Calculated properties

## Ta5N6 [P63/mcm, No. 193], (11-20) slab
PBEsol results
γ_surf: 2.46 J m-2

## Zr5AlSn2 [I4/mcm, No. 140], (210) slab
PBEsol results
electron work function: 3.99 eV

## ZnTe [F-43m]
r2SCAN's bands fitted to HSE06's (with spin-orbit coupling) results
band gap used in the calculation (HSE06 with spin-orbit coupling): 2.02 eV

## CaMgZnAs2 [P3m1]
r2SCAN results
largest principal value of the r2SCAN BTE lattice thermal conductivity tensor at 300 K: 4.81 W/(m K)

## ordered Mg0.4Cd0.2Zn0.4S [I-4m2, No. 119]
HSE06 results
calculated direct gap Eg^dir: 3.43 eV

## B20 CrSi, non-spin-polarized
r2SCAN results
atomic volume: 11.8 Å³ per atom
measured: CrSi (P213): volume 12.33 Å³/atom (diffraction)

## Zr3GeSi [Cmmm, No. 65], (021) slab
r2SCAN results
γ_surf: 1.93 J m-2

## foordite (SnNb2O6)
HSE06 results
calculated direct gap Eg^dir: 2.63 eV
calculated fundamental gap including spin–orbit effects: 2.50 eV
measured: band gap 2.4 eV

## Ag2CdGeS4 [Pmn21]
HSE06 results
calculated energy gap: 1.76 eV
measured: Ag2CdGeS4 (orthorhombic): band gap 2.32 eV

## BiInO4 [Cmmm]
r2SCAN+rVV10 results
bulk modulus B0: 162 GPa

## K2TeO3 [P-3]
HSE06 results
calculated energy gap: 4.84 eV

## Sr5Cu2O8 [I4/mmm]
derived from AMSET without the carriers' screening of phonons (r2SCAN's bands fitted to HSE06's, with spin-orbit coupling), and from the phonons' Boltzmann equation (r2SCAN+U) results
dimensionless figure of merit at 600 K, optimised over electron concentration, with the phonon thermal conductivity scaled from 300 K: 0.054